## ordered ReTe1.75S0.25 in Cm
rev-vdW-DF2 results
density: 9.599 g/cm³
mean distance to the nearest neighbour: 2.621 Å
lattice constant a: 28.60 Å
lattice constant b: 3.316 Å
lattice constant c: 6.234 Å
β of the conventional cell: 102.2 °

## ordered In0.75Al0.25P in R3m
DFT-PBEsol results
density: 4.269 g/cm³
mean distance to the nearest neighbour: 2.472 Å
lattice constant a: 4.083 Å
lattice constant c: 40.03 Å
mean distance from the P site to its 4 nearest neighbours: 2.502 Å

## Ga2AlAs3 in P3m1
DFT-PBE results
density: 4.538 g/cm³
mean distance to the nearest neighbour: 2.490 Å
lattice constant a: 4.072 Å
lattice constant c: 9.970 Å
mean distance from the Ga site to its 4 nearest neighbours: 2.497 Å

## ordered Mg0.4Zn0.6Se in R3m
DFT-PBEsol results
density: 4.461 g/cm³
mean distance to the nearest neighbour: 2.470 Å
lattice constant a: 4.056 Å
lattice constant c: 50.14 Å
mean distance from the Se site to its 4 nearest neighbours: 2.492 Å

## KSbO2S in P4mm
DFT-PBE results
density: 3.794 g/cm³
mean distance to the nearest neighbour: 2.244 Å
lattice constant a: 3.833 Å
lattice constant c: 6.700 Å
mean distance from the Sb site to its 5 nearest neighbours: 2.096 Å

## Bi2AuAlSe5 in P3m1
rev-vdW-DF2 results
density: 7.754 g/cm³
mean distance to the nearest neighbour: 2.767 Å
lattice constant a: 4.033 Å
lattice constant c: 15.77 Å
mean distance from the Bi site to its 6 nearest neighbours: 2.975 Å

## NaLiGa2Te4 in P-421m
DFT-PBEsol results
density: 4.535 g/cm³
mean distance to the nearest neighbour: 2.657 Å
lattice constant a: 6.710 Å

## PtSn3P2 in P1
DFT-r2SCAN results
density: 7.395 g/cm³
mean distance to the nearest neighbour: 2.522 Å
lattice constant a: 5.433 Å
lattice constant b: 6.068 Å
lattice constant c: 8.887 Å
mean distance from the Sn site to its 4 nearest neighbours: 2.652 Å

## AgCuCoSn in Pmm2
DFT-PBEsol results
density: 9.909 g/cm³
mean distance to the nearest neighbour: 2.618 Å
lattice constant a: 3.968 Å
lattice constant b: 4.007 Å
lattice constant c: 7.358 Å
mean distance from the Co site to its 12 nearest neighbours: 2.673 Å

## Zr8O13 in R-3
DFT-PBE results
density: 5.055 g/cm³
mean distance to the nearest neighbour: 2.107 Å
lattice constant a: 8.405 Å
lattice constant c: 15.10 Å
mean distance from the Zr site to its first shell of neighbours: 2.172 Å

## BaAl2TiO6 in I-42m
DFT-PBEsol results
density: 5.270 g/cm³
mean distance to the nearest neighbour: 1.986 Å
lattice constant a: 5.345 Å
lattice constant c: 7.392 Å
mean distance from the Ti site to its 4 nearest neighbours: 1.979 Å

## HfSiO4 in C2/c
DFT-PBEsol results
density: 4.034 g/cm³
mean distance to the nearest neighbour: 1.725 Å
lattice constant a: 5.367 Å
lattice constant b: 16.64 Å
lattice constant c: 5.421 Å
β of the conventional cell: 113.0 °
experiment: HfSiO4 (zircon type (hafnon), I41/amd): density = 6.95 g/cm³ (synthetic)

## LuInGa2O6 in R3
DFT-PBEsol results
density: 7.723 g/cm³
mean distance to the nearest neighbour: 1.991 Å
lattice constant a: 5.247 Å
lattice constant c: 14.21 Å
mean distance from the Lu site to its 6 nearest neighbours: 2.200 Å

## HfSnSe4 in Cmmm
DFT-PBE results
density: 6.167 g/cm³
mean distance to the nearest neighbour: 2.668 Å
lattice constant a: 9.004 Å
lattice constant b: 9.208 Å
lattice constant c: 3.982 Å
mean distance from the Se site to its 3 nearest neighbours: 2.704 Å

## ordered Si0.375Ge0.625 in P-43m, -0.5% biaxial strain parallel to (001)
DFT-PBE results
density: 4.148 g/cm³
mean distance to the nearest neighbour: 2.436 Å
shortest distance from Si to its first shell of neighbours: 2.431 Å
longest distance from Si to its first shell of neighbours: 2.431 Å
strain normal to the (001) plane: 0.343 %

## KNbO3 in Pm-3m, -2.25% biaxial strain parallel to (110)
DFT-PBE results
density: 4.726 g/cm³
mean distance to the nearest neighbour: 2.146 Å
shortest distance from Nb to its first shell of neighbours: 1.967 Å
longest distance from Nb to its first shell of neighbours: 2.005 Å
strain normal to the (110) plane: 1.506 %
experiment: unstrained KNbO3 (cubic perovskite, Pm-3m): density = 4.634 g/cm³ (calculated from crystal structure)

## LuB6 in Pm-3m
DFT-r2SCAN results
density: 5.915 g/cm³
mean distance to the nearest neighbour: 1.810 Å
lattice constant a: 4.068 Å
mean distance from the Lu site to its 24 nearest neighbours: 2.988 Å
experiment: density = 5.74 g/cm³ (X-ray), a = 4.11 Å (cubic, CsCl type)

## Mn3C in Pnma
DFT (LDA) results
remark: doubtful
density: 8.508 g/cm³
lattice constant b: 6.535 Å
lattice constant c: 4.361 Å
experiment: density = 7.53 g/cm³ (X-ray), a = 5.08, b = 6.772, c = 4.53 Å (experimental cell quoted in Table S5, on the paper's own axes)

## rock-salt ZrN
DFT-r2SCAN results
density: 7.238 g/cm³
mean distance to the nearest neighbour: 2.294 Å
lattice constant a: 4.588 Å
mean distance from the Zr site to its 6 nearest neighbours: 2.294 Å
experiment: density = 7.349 g/cm³ (NaCl type, X-ray density), a = 4.578 Å

## WC-type ZrS in P-6m2
DFT-PBEsol results
density: 5.918 g/cm³
mean distance to the nearest neighbour: 2.612 Å
lattice constant a: 3.413 Å
lattice constant c: 3.428 Å
mean distance from the Zr site to its 6 nearest neighbours: 2.612 Å
experiment: a = 3.446, c = 3.445 Å (powder)

## LiBTe2 in R3m
DFT-PBE results
density: 4.766 g/cm³
mean distance to the nearest neighbour: 2.338 Å
lattice constant a: 3.905 Å
lattice constant c: 21.60 Å
mean distance from the Te site to its first shell of neighbours: 2.373 Å

## SbB2N3 in P63/mmc
rev-vdW-DF2 results
density: 4.401 g/cm³
mean distance to the nearest neighbour: 1.811 Å
lattice constant a: 3.133 Å
lattice constant c: 16.46 Å
mean distance from the Sb site to its 3 nearest neighbours: 1.809 Å

## LiNbO3-type ZnTiO3 in R3c
DFT-PBEsol results
density: 5.253 g/cm³
mean distance to the nearest neighbour: 1.889 Å
lattice constant a: 5.075 Å
lattice constant c: 13.71 Å
mean distance from the Ti site to its 6 nearest neighbours: 1.984 Å
experiment: a = 5.095, c = 13.718 Å (LiNbO3 type); ZnTiO3 (R-3): density = 5.16 g/cm³

## K2Al2SO3 in R-3m
DFT-PBE results
density: 2.173 g/cm³
mean distance to the nearest neighbour: 2.213 Å
lattice constant a: 5.738 Å
lattice constant c: 17.06 Å
mean distance from the K site to its 23 nearest neighbours: 3.736 Å